Calculated properties

Compound & Space group & Case & Theory & Valence band maximum below the vacuum level [eV] & expt. \\
\hline
In3NPAs & Imm2, orthorhombic & (100) slab, slab thickness = 4.0 Å & PBEsol & 4.73 & - \\
cubic Ag2O & Pn-3m & (111) surface, 5.4 Å film & r2SCAN & 5.40 & - \\
delta-gallium monoselenide & - & nanosheet, 3 ML & HSE06@PBE & 5.67 & GaSe (phase not stated): ionisation energy = 5.4 eV \\
In5P3As2 & Imm2, orthorhombic & (100) slab, slab thickness = 6.4 Å & PBE & 5.09 & - \\
germanium(II) sulfide & R3m, rhombohedral & (11-20) slab, slab thickness = 7.5 Å & HSEsol & 5.23 & GeS (orthorhombic layered, Pnma): ionisation energy = 5.74 eV (XPS) \\
Hf2ZrS6 & C2/m, monoclinic & nanosheet, 1-layer & HSE06@PBE & 6.90 & - \\
CuPt-ordered Ga2PAs & R3m & (11-20) surface, 9.8 Å film & PBEsol & 5.10 & - \\
potassium yttrium tetrafluoride & - & slab model of the (11-20) surface, ≈8-Å-thick layer with the outermost K substituted by Cs, indices in the ordered crystal's lattice basis & r2SCAN & 7.75 & - \\
α-PbO2-type SnO2 & Pbcn & (100) surface, 4.8 Å film & PBE & 7.86 & SnO2 (P42/mnm): ionisation energy = 8.6 eV \\
β-Ge3N4 & P63/m & (0001) surface, 4.7 Å film & PBE+D3 & 5.94 & - \\
monoclinic calcium dicarbide-II & - & (010) slab, slab thickness = 8.2 Å & PBE & 5.28 & - \\
gallium monoarsenide & - & (110) slab, slab thickness = 22.4 Å & HSE06@PBE & 5.24 & ionisation energy = 5.56 eV (single crystal, (110) face, cleaved surface, photoelectric yield) \\